{"compound": "Sr₃Zr₂O₇ (Ruddlesden-Popper)", "system": "(001) film at -2% biaxial strain, space group Cmc21, the ideal Ruddlesden-Popper cell's axes a ≤ b", "method": "r2SCAN+rVV10", "remark": "not checked against measurements", "unit-cell dimension a [Å]": 4.026, "lattice parameter b [Å]": 4.026, "lattice parameter c [Å]": 21.336, "unit-cell volume per formula unit (V/Z) [Å3]": 172.88, "average M–X–M angle between connected octahedra [deg]": 155.6}
{"compound": "AlN with dual cation substitution by Zn (8.33%) and Ta (4.17%) in the layered-hexagonal (h-BN-type) phase, layers held planar", "system": "0 GPa, Al₄₂Zn₄Ta₂N₄₈ quasirandom supercell, single configuration", "method": "PBEsol", "remark": "not checked against measurements", "a-axis length [Å]": 3.324, "lattice constant c [Å]": 4.209}
{"compound": "polar orthorhombic (Pca21) ZrO2", "system": "(111) film at -3% biaxial strain", "method": "LDA", "remark": "not checked against measurements", "a-axis length [Å]": 5.145, "lattice constant b [Å]": 4.966, "lattice constant c [Å]": 4.983}
{"compound": "ZrP2", "space_group": "Pnma", "system": "axes b < a < c", "method": "r2SCAN", "unit cell dimension a [Å]": 6.517, "lattice parameter b [Å]": 3.528, "lattice parameter c [Å]": 8.793, "expt.": "a = 6.493, b = 3.512, c = 8.743 Å (distorted PbCl2 type, orthorhombic, Pnma setting, powder XRD, on the paper's own axes)"}
{"compound": "layered hexagonal (held flat) ZnO with Sr on 4.17% of the cation sites", "system": "stress-free, one quasi-random Zn46Sr2O48 cell", "method": "r2SCAN+rVV10", "remark": "not checked against measurements", "a-axis length [Å]": 3.440, "lattice constant c [Å]": 4.494}
{"compound": "polar orthorhombic (Pca21) ZrO2 with Ti on 6.25% of the cation sites", "system": "(111) film at -1% biaxial strain, one quasi-random Zr30Ti2O64 cell", "method": "PBEsol", "remark": "not checked against measurements", "a-axis length [Å]": 5.225, "lattice constant b [Å]": 5.009, "lattice constant c [Å]": 5.036}
{"compound": "B1-phase GaN with Ca occupying 8.33% and Si occupying 8.33% of cation sites", "system": "0 GPa, Ga₄₀Ca₄Si₄N₄₈ quasirandom supercell, single configuration", "method": "r2SCAN+rVV10", "remark": "not checked against measurements", "a-axis length [Å]": 4.262}
{"compound": "cation-deficient wurtzite ZnO with 4.17% of cation sites vacant to compensate Ga on 8.33% of cation sites", "system": "0 GPa, Zn₄₂Ga₄O₄₈ quasirandom supercell, single configuration", "method": "r2SCAN+rVV10", "remark": "not checked against measurements", "a-axis length [Å]": 3.226, "lattice constant c [Å]": 5.172}
{"compound": "MgIn", "space_group": "#123", "method": "PBEsol", "unit cell dimension a [Å]": 3.217, "lattice parameter c [Å]": 4.343, "expt.": "a = 3.239, c = 4.392 Å (diffraction)"}
{"compound": "wurtzite AlN with Lu on 16.7% of the cation sites", "system": "(0001) film at +3% biaxial strain, one quasi-random Al40Lu8N48 cell", "method": "r2SCAN", "remark": "not checked against measurements", "a-axis length [Å]": 3.308, "lattice constant c [Å]": 4.925}
{"compound": "Ruddlesden-Popper Sr3Ti2O7", "system": "(001) film at 0% biaxial strain, space group I4/mmm, the ideal Ruddlesden-Popper cell's axes a ≤ b", "method": "LDA", "remark": "not checked against measurements", "unit-cell dimension a [Å]": 3.850, "lattice parameter b [Å]": 3.850, "lattice parameter c [Å]": 20.031, "unit-cell volume per formula unit (V/Z) [Å3]": 148.43, "average M–X–M angle between connected octahedra [deg]": 178.5}
{"compound": "layered hexagonal (held flat) Al0.75Sc0.25N with Zr on 6.25% of the cation sites and compensating vacancies on 2.08% of the cation sites", "system": "stress-free, one quasi-random Al32Sc12Zr3N48 cell", "method": "r2SCAN+rVV10", "remark": "not checked against measurements", "a-axis length [Å]": 3.426, "lattice constant c [Å]": 4.305}
{"compound": "cubic zinc-blende AlN with 41.7% of the cations substituted by Sc", "system": "0 GPa, Al₂₈Sc₂₀N₄₈ quasirandom supercell, single configuration", "method": "r2SCAN", "a-axis length [Å]": 4.579}
{"compound": "AlN (wurtzite), Y content 16.7% of cation sites", "system": "(0001) film, 0% epitaxial strain, one Al₄₀Y₈N₄₈ SQS supercell", "method": "LDA", "remark": "not checked against measurements", "a-axis length [Å]": 3.206, "lattice constant c [Å]": 5.030}
{"compound": "NiAs-type LaI", "method": "PBEsol", "remark": "the structure isn't fully relaxed; without dispersion, so weakly bound layers or chains may lie too far apart", "unit cell dimension a [Å]": 3.912, "lattice parameter c [Å]": 9.448, "expt.": "a = 3.929, c = 9.712 Å (diffraction)"}
{"compound": "BaPtSi₃", "space_group": "#107", "method": "r2SCAN", "unit cell dimension a [Å]": 4.425, "lattice parameter c [Å]": 10.077, "expt.": "a = 4.408, c = 10.017 Å (single crystal, single-crystal X-ray diffraction)"}
{"compound": "α-BeO", "method": "HSE06 (as a correction to r2SCAN forces)", "unit cell dimension a [Å]": 2.684, "lattice parameter c [Å]": 4.360, "expt.": "a = 2.698, c = 4.377 Å (alpha, 298 K)"}
{"compound": "anatase polymorph of TiO₂ with 2 Y and 1 W incorporated substitutionally at Ti sites for every 8 formula units", "system": "most stable configuration found, fully relaxed cell, P1 symmetry, ideal anatase axes with a ≤ b", "method": "LDA", "remark": "not checked against measurements; the anatase cell is partly reconstructed", "unit-cell dimension a [Å]": 3.692, "lattice parameter b [Å]": 3.793, "lattice parameter c [Å]": 10.502, "unit-cell volume per formula unit (V/Z) [Å3]": 36.14, "maximum angular distortion of the unit cell from 90° [deg]": 10.2}
{"compound": "AlN with dual cation substitution by Zn (25%) and Si (25%) in the layered-hexagonal (h-BN-type) phase, layers held planar", "system": "0 GPa, Al₂₄Zn₁₂Si₁₂N₄₈ quasirandom supercell, single configuration", "method": "PBEsol", "remark": "not checked against measurements", "a-axis length [Å]": 3.279, "lattice constant c [Å]": 4.265}
{"compound": "LaPd2Ga2", "space_group": "P4/nmm", "method": "r2SCAN", "remark": "a lower, magnetic state may exist", "unit cell dimension a [Å]": 4.430, "lattice parameter c [Å]": 9.995}
{"compound": "wz-AlN:Mg,V with 25% Mg and 12.5% V as percentages of all cation sites", "system": "0 GPa, Al₃₀Mg₁₂V₆N₄₈ quasirandom supercell, single configuration", "method": "LDA", "remark": "not checked against measurements", "a-axis length [Å]": 3.162, "lattice constant c [Å]": 4.977}
{"compound": "LuPtAs", "space_group": "#194", "method": "r2SCAN", "unit cell dimension a [Å]": 4.234, "lattice parameter c [Å]": 14.892}
{"compound": "O-doped wurtzite Ga₀.₇₅Sc₀.₂₅N with O on 12.5% of anion sites and charge-compensating vacancies on 4.17% of cation sites", "system": "0 GPa, Ga₃₄Sc₁₂N₄₂O₆ quasirandom supercell, single configuration", "method": "r2SCAN+rVV10", "remark": "not checked against measurements", "a-axis length [Å]": 3.281, "lattice constant c [Å]": 5.162}
{"compound": "cubic zinc-blende AlN with 4.17% of the cations substituted by Y", "system": "0 GPa, Al₄₆Y₂N₄₈ quasirandom supercell, single configuration", "method": "r2SCAN+rVV10", "remark": "not checked against measurements", "a-axis length [Å]": 4.402}
{"compound": "Al₀.₆₇Sc₀.₃₃N (wurtzite), Ga content 8.33% of cation sites", "system": "(0001) film, +2% epitaxial strain, one Al₂₈Sc₁₆Ga₄N₄₈ SQS supercell", "method": "LDA", "remark": "not checked against measurements", "a-axis length [Å]": 3.313, "lattice constant c [Å]": 4.789}
{"compound": "Al", "space_group": "#225", "method": "RPBE", "unit cell dimension a [Å]": 4.0656, "expt.": "a = 4.049 Å (cubic)"}
{"compound": "Sr₄Ti₃O₁₀ (Ruddlesden-Popper)", "system": "(001) film at +1% biaxial strain, space group Fmm2, the ideal Ruddlesden-Popper cell's axes a ≤ b", "method": "PBEsol", "remark": "not checked against measurements; its symmetry isn't settled", "unit-cell dimension a [Å]": 3.925, "lattice parameter b [Å]": 3.925, "lattice parameter c [Å]": 27.824, "unit-cell volume per formula unit (V/Z) [Å3]": 214.37, "average M–X–M angle between connected octahedra [deg]": 176.3}
{"compound": "wurtzite AlN with Gd on 33.3% of the cation sites", "system": "(0001) film at +3% biaxial strain, one quasi-random Al32Gd16N48 cell", "method": "r2SCAN", "remark": "not checked against measurements", "a-axis length [Å]": 3.457, "lattice constant c [Å]": 5.096}
{"compound": "CaBe2Ge2-type SrPd₂Sb₂", "method": "r2SCAN", "unit cell dimension a [Å]": 4.679, "lattice parameter c [Å]": 10.720, "expt.": "a = 4.637, c = 10.668 Å (CaBe2Ge2 type, polycrystal, 298 K, 1.9 K superconducting phase (HSP), powder XRD)"}
{"compound": "Cu2TiAl", "space_group": "Fm-3m", "method": "RPBE", "unit cell dimension a [Å]": 6.090, "expt.": "a = 6.024 Å (diffraction)"}
{"compound": "Mo", "space_group": "#229", "system": "at a constant hydrostatic pressure of 8 GPa", "method": "r2SCAN", "unit cell dimension a [Å]": 3.122, "expt.": "Mo (bcc, Im-3m) at ambient pressure: a = 3.147 Å (298 K)"}
{"compound": "(N, H) co-doped anatase TiO₂ (1 N_O + 1 H_i in 8 f.u.)", "system": "stress-free Cm phase, most stable arrangement tested, ideal anatase frame with a ≤ b", "method": "r2SCAN+rVV10", "remark": "not checked against measurements", "unit-cell dimension a [Å]": 3.767, "lattice parameter b [Å]": 3.794, "lattice parameter c [Å]": 9.552, "unit-cell volume per formula unit (V/Z) [Å3]": 34.13, "maximum angular distortion of the unit cell from 90° [deg]": 0.4}